DFT results

compound, space group, system, functional, remark, result, measured
Zn7S4Se3, R3m, +0.8% biaxial strain in the (0001) plane, DFT-r2SCAN, -, average volume per atom 21.1 Å^3/atom, -
R-niobium pentoxide, -, +1% uniaxial deformation along [100], PW91, -, hole eff. mass (directional harmonic avg.) 2.081 m₀; E_strain 0.739 meV per atom; axial stress under uniaxial loading (tensile positive) 1.720 GPa, -
CoHgO2, Pna21, -, PBE+U, -, enthalpy of formation -0.91 eV atom⁻¹, -
AlMg2O6Ta, P4/mmm, -, DFT-PBEsol, -, effective mass of electrons 0.33 m₀, -
NiAgCu4, Cm, -, DFT-PBEsol, -, average volume per atom 12.1 Å^3/atom, -
InAlP2, P-4m2, -, SevenNet-l3i5 (machine-learned potential), -, relative energy E_rel (reference: R3m ordering) -22.20 meV per atom, -
manganese selenide, P63/mmc, +3.6% isotropic strain within the (11-20) plane, MACE-MPA-0 (machine-learned potential), not the ground state, E_strain 15.21 meV per atom; average of the two in-plane principal stresses (tension taken as positive) 3.305 GPa, -
gallium(II) sulfide, -, "atomically thin sheet, both in-plane lattice constants changed by -1.5%", DFT-PBEsol, -, softest optical mode frequency at q = 0 (negative if unstable) 76.91 1/cm, -
ClO3Rb, R3m, -, DFT-PBEsol, -, G_H 8.64 GPa; aggregate Young's modulus Y (VRH) 21.62 GPa; elastic stiffness constant C11 36.83 GPa; elastic stiffness constant C12 12.23 GPa; elastic stiffness constant C13 11.45 GPa, -
Bi2GeTe4, I-4m2, -, PET-MAD-S 1.6 (machine-learned potential), -, average volume per atom 33.7 Å^3/atom, Bi2GeTe4 (R-3m): volume 29.61 Å³/atom (diffraction)
Al2PSb, R3m, -1.6% isotropic strain within the (11-20) plane, PET-OMAD-S (machine-learned potential), -, average volume per atom 24.0 Å^3/atom, -
CHfN3Zr3, Amm2, -2.4% uniaxial deformation along [001], PET-OMat-S (machine-learned potential), -, E_strain 10.61 meV per atom; axial stress under uniaxial loading (tensile positive) -12.13 GPa, -
yellow-phase cesium lead iodide, -, -, DFT-PBEsol, -, E − E(Pm-3m) -54.55 meV per atom, -
FeMnNi3Pt3, P4mm, -, MACE-MPA-0 (machine-learned potential), -, elastic stiffness constant C44 118.5 GPa, -
GaN3ScY, P3m1, -, DFT-PBEsol, -, enthalpy of formation -1.27 eV atom⁻¹, -
zinc blende gallium phosphide, -, -, DFT-PBE, -, average volume per atom 20.8 Å^3/atom, volume 20.24 Å³/atom (diffraction)
SSb4Te5, Pm, -, PET-OMat-S+D3(BJ) (machine-learned potential), -, G_H 18.16 GPa; aggregate Young's modulus Y (VRH) 46.52 GPa, -
1T-titanium diselenide, -, +1% isotropic strain within the (0001) plane, rev-vdW-DF2, -, softest optical mode frequency at q = 0 (negative if unstable) 138.0 1/cm, -
Tl2InBiF6, Fm-3m, -, PET-OMat-S (machine-learned potential), -, softest optical mode frequency at q = 0 (negative if unstable) -95.32 1/cm, -
CCr2MoN2, Amm2, at 6 GPa, DFT-PBEsol, -, electronic DOS g(E_F) 0.562 states/eV per atom, -
Ga2In2SSe3, P3m1, "under uniaxial strain of +1.5% in the [1-100] direction, other dimensions fixed", PBE+D3(BJ), -, E_strain 1.362 meV per atom; axial stress under uniaxial loading (tensile positive) 1.104 GPa, -
SnGeSeTe, Pmn21, +0.75% uniaxial strain along [100], rev-vdW-DF2, -, a 4.185 Å; length of lattice vector b 11.43 Å; c 4.688 Å; crystal density 5.895 g/cc; ⟨d_NN⟩ 2.775 Å; shortest Sn–neighbor distance in the first coordination shell 2.970 Å, -
N2Ti3Zr, Amm2, at 15 GPa, DFT-r2SCAN, -, average volume per atom 12.5 Å^3/atom, -
CrMnO6Ti2, P1, -, PBE+U, -, enthalpy of formation -2.91 eV atom⁻¹, -